First-principles data

PBEsol+D3(BJ) predicts that Cs4Au6S5 in P31m (+3% biaxial strain in the (0001) plane) (remark: doubtful: it relaxed to a cell whose proportions differ from the given one's by over 8%) has a volume of 27.4 Å³ per atom. When unstrained Cs4Au6S5 (P31m) is measured, the volume is 32.04 Å³/atom (diffraction).